Computed values

crystal; symmetry; system; theory; remark; calculated widest gap in the density of states around E_F [eV]; calculated energy separation between the highest filled and lowest empty states [eV]; lab value
monoclinic Y2ScAlN4; C2/m, #12; -; BEEF-vdW; -; 0.411; 0.411; -
wolframite-type nickel(II) molybdate; -; -; r2SCAN+rVV10; not the ground state; 1.325; 1.325; band gap = 1.7 eV (polycrystal, 295 K, optical reflectance edge)
tetragonal Rb2PdI2Br4; I4/mmm, #139; neutral I_Br, calculated in a cell of 36 atoms; DFT-r2SCAN; -; 0.557; 0.557; -
rhombohedral GaAl6PAs6; R3m, #160; neutral V_Al (site 3 of 6), calculated in a cell of 42 atoms; DFT-r2SCAN; -; 1.020; 0.000; -